PBE gives C8PbSi7 (P3m1, #156) a mass per unit volume of 4.535 g/cm3, a ⟨dNN⟩ of 1.911 angstrom, a unit cell dimension a of 3.174 angstrom, a c lattice constant of 20.97 angstrom and a ⟨d⟩ from the Pb site to its 4 NNs of 2.173 angstrom. PBE+D3(BJ) predicts that ordered In0.25Al0.75N (Cm, #8) has an atomic volume of 11.7 A^3/atom. PBEsol gives ordered In0.5Ga1.5O3 (Cm, #8) (-0.8% biaxial strain in the (100) plane) a longest Ga bond length in the first coordination shell of 2.129 angstrom and a strain along the (100) plane normal of 0.179 %. PBE predicts that cadmium sulfate (Cmcm, #63) has a ΔHf of -1.25 eV/atom. In the lab, CdSO4 (Pmn21) shows a formation enthalpy of -933.2 kJ/mol (powder, standard thermochemical table).